Calculated properties

cubic Mn₃MgC in Pm3̄m, no. 221 by DFT-PBEsol → total magnetic moment per atom 1.1 μB/atom
rhombohedral CrCl₃ by rVV10 → total magnetic moment per atom 0.8 μB/atom; vs expt.: saturation moment per atom 0.72 μB (in a saturating field, magnetometry)
orthorhombic VSn₂MoO₈ in Imm2, no. 44 by DFT (LDA) → total magnetic moment per atom 0.2 μB/atom
hexagonal GdZnSi (112̄0) surface in P6̄m2, no. 187, 10.2 Å film by DFT-PBEsol → total magnetic moment per atom 2.4 μB/atom
cubic Ni in Fm3̄m, no. 225 by vdW-DF-cx → total magnetic moment per atom 0.6 μB/atom; vs expt.: saturation moment per atom 0.6 μB (fcc)
tetragonal PbRuO₃ in I4/mcm, no. 140 by RPBE → total magnetic moment per atom 0.2 μB/atom
AuCrO2 in R-3m, (11-20) surface, 9.1 Å film by vdW-DF-C09 → total magnetic moment per atom 0.8 μB/atom
orthorhombic Th₂FeReB₈ in Amm2, no. 38 by DFT-PBEsol → total magnetic moment per atom 0.1 μB/atom
VPtSi in F-43m, (110) surface, 8.2 Å film by RPBE → total magnetic moment per atom 0.3 μB/atom
monoclinic CoCu (100) surface in C2/m, no. 12, 12.3 Å film by DFT-PBE → total magnetic moment per atom 0.8 μB/atom
CoAu3 in Pm-3m by DFT-PBE (remark: not the ground state) → total magnetic moment per atom 0.5 μB/atom
Pd₂Au₃, thin film exposing the (100) face, about 8 Å thick ({211} on the underlying cubic axes), with Co for the outermost Pd by DFT-PBE → total magnetic moment per atom 0.4 μB/atom
L12 Fe₃Ge (111) surface, 10.5 Å film by DFT (LDA) → total magnetic moment per atom 1.7 μB/atom
monoclinic VTaTe₄ in P2/m, no. 10, 2D sheet, 1 layer by DFT-PBE → total magnetic moment per atom 0.3 μB/atom
tetragonal CoNiAlIn in I4/mmm, no. 139 by revPBE → total magnetic moment per atom 0.2 μB/atom
MnFePt6 in Fm-3m by DFT (r2SCAN) (remark: not the ground state) → total magnetic moment per atom 1.2 μB/atom